First-principles data

alpha-PbO2-type tin dioxide | hybrid DFT (HSE06) | volume: 11.8 Å³/atom [experimental value: SnO2 (P42/mnm): volume 11.92 Å³/atom (diffraction)]
Ga2SSe2 (space group Cm), neutral S vacancy, 30-atom cell | DD-r2SCANH | calculated gap between filled and empty levels: 0.821 eV
ordered AlAs0.4Sb0.6 (space group R3m, no. 160) | r2SCAN+SOC | electron effective mass: 0.19 m_e
SnSi2N4 (space group Cc, no. 9), neutral Sn monovacancy (VSn), 28-atom cell, μi = μi(pure element) | DFT (r2SCAN) (remark: doubtful) | formation energy: 6.80 eV
TaSe2 (tantalum diselenide) (space group P-6m2, no. 187) | rev-vdW-DF2 | density of states within about 0.4 eV of the Fermi level: 0.670 states/eV per atom
Li2AgBiCl6 (lithium silver bismuth chloride) (space group R3, no. 146), neutral native Li interstitial (Li_i), 30 atoms per supercell | DFT (r2SCAN) | largest shift of a host atom: 0.913 Å
intermetallic Mg3Pt3In2 (space group P63/mcm, no. 193), neutral interstitial Ne atom (Ne_i), 32-atom cell, μi = μi(pure element) | MACE-MPA-0 (machine-learned potential) | formation energy: 0.20 eV
H2VSeO5 (space group P-1, no. 2), substitutional Sb impurity at the Se site (Sb_Se), on 1 of 4 sublattice sites | DFT (LDA) | net spin moment of the cell: 3.001 μB | largest spin moment on one atom: 0.931 μB
HfZrTiTe6 (space group Cm), sheet, 1 layer | r2SCAN+D3(BJ) | mean distance to the nearest neighbour: 2.830 Å | height between the outermost atoms: 3.576 Å | lattice constant a: 3.915 Å | lattice constant b: 20.34 Å
ordered Hg0.5Zn0.5S (space group P-4m2, no. 115), substitutional Cd impurity at the Hg site (CdHg), on 1 of 8 sublattice sites | r2SCAN+rVV10 | substitution energy: -1.16 eV
ScAlGe (scandium aluminum germanide) (space group Cmcm, no. 63), (100) face, slab thickness = 7.9 Å | DFT (r2SCAN) | calculated band gap: 0.00 eV
TaNbInC (space group P-6m2) | DFT-PBEsol (remark: without LO-TO splitting) | highest zone-center phonon: 667 cm-1